tetragonal Li2CaGeO4 [I-42m, #121] | the RPA on the volume (on PBEsol's orbitals) | V_RPA 10.88 Å^3/atom; vs observed: volume = 10.89 Å³/atom (diffraction)
orthorhombic UMoB4 [Cmmm, #65] | DFT (PBEsol) (remark: the magnetic order is undecided) | maximum local magnetic moment 0.15 μB | saturation magnetization 0.04 T | modulus of the electron spin polarization P(EF) 3 % | energy by which FM order is favored over the best competing order 0.0 meV per magnetic atom
hexagonal NiTa3S6 [P63/mcm, #193] | r2SCANh | calculated bandgap energy 0.00 eV; vs observed: NiTa3S6 (P6322): band gap = 0 eV (metallic, no gap)
KMnHO [Cc] | r2SCAN+rVV10 | energy above the convex hull of competing phases 23 meV atom⁻¹
orthorhombic RbCu2TaTe4 [Ama2, #40] | r2SCAN+rVV10 | bulk modulus K 23 GPa
cubic LuScPt2 [Fm-3m, #225] | DFT (PBE) | magnetization M 0.00 μB/atom
Pt2BeAl2 [P-3m1] | r2SCAN meta-GGA | cell volume per atom 14.7 Å^3/atom
Rb2PtBr4 [P4/mmm] | r2SCAN+rVV10 | cell volume per atom 35.8 Å^3/atom
monoclinic Co2O(PO4) [C2/c, #15] | a study of an altermagnet's splitting in HSE06 (with r2SCAN+rVV10's k-mesh correction) (remark: from a coarse k-mesh) | HSE06 mean altermagnetic band splitting 0.089 eV
hexagonal SrRhP [P-6m2, #187] | r2SCAN+rVV10 | density 5.77 g/cm³ | energy above the convex hull of competing phases 124 meV atom⁻¹ | cohesive energy per atom 4.79 eV per atom | electronic density of states at the Fermi level N(EF) 0.83 per eV per atom
triclinic Pd2PtS6 [P-1, #2] | HSE06+D3 | cell volume per atom 18.2 Å^3/atom
LiCoAl2 [Fm-3m] | r2SCAN meta-GGA | cell volume per atom 12.3 Å^3/atom
hexagonal TiZn2 [P63/mmc, #194] | DFT (PBE) | density 6.53 g/cm³ | energy above the convex hull of competing phases -3 meV atom⁻¹ | cohesive energy per atom 2.70 eV per atom | electronic density of states at the Fermi level N(EF) 0.60 per eV per atom
monoclinic RbBiO2 [C2/c, #15] | HSE06 hybrid DFT | calculated bandgap energy 3.18 eV
titanite-type CaSi2O5 | r2SCAN meta-GGA | density 3.64 g/cm³ | energy above the convex hull of competing phases 61 meV atom⁻¹ | cohesive energy per atom 6.32 eV per atom
inverse spinel CoFe2O4 [Imma, #74] | r2SCAN meta-GGA | heat of formation -1.54 eV per atom; vs observed: CoFe2O4 (cubic, Fd-3m): formation enthalpy = -1088.7 kJ/mol (298 K)
SrBiO2Cl [P21/m], no spin | r2SCAN+rVV10 | calculated bandgap energy 4.00 eV; vs observed: SrBiO2Cl (Cmcm): band gap = 3.5 eV (powder)
tetragonal BeB2S4 [I-42m, #121] | HSE06 hybrid DFT | calculated direct gap Eg^dir 2.67 eV
orthorhombic ErRhGe [Pnma, #62] | r2SCAN meta-GGA | density 10.42 g/cm³ | energy above the convex hull of competing phases -40 meV atom⁻¹ | electronic density of states at the Fermi level N(EF) 0.38 per eV per atom
orthorhombic NaFeOSe [Pna21, #33] | r2SCAN meta-GGA | heat of formation -1.31 eV per atom
tetragonal BaMnO2 [I-42d, #122] | r2SCAN+U | cell volume per atom 16.8 Å^3/atom
Ruddlesden–Popper Sr2FeO3F | r2SCAN+U+rVV10 | density 5.10 g/cm³ | energy above the convex hull of competing phases 1 meV atom⁻¹
Ca3AlSb3 [Pnma] | r2SCAN+rVV10 | density 4.15 g/cm³ | energy above the convex hull of competing phases -12 meV atom⁻¹ | cohesive energy per atom 3.70 eV per atom; vs observed: density = 4.14 g/cm³ (orthorhombic, calculated from X-ray cell)
orthorhombic MgIrBe [Pnma, #62] | DFT (PBE) | cell volume per atom 13.8 Å^3/atom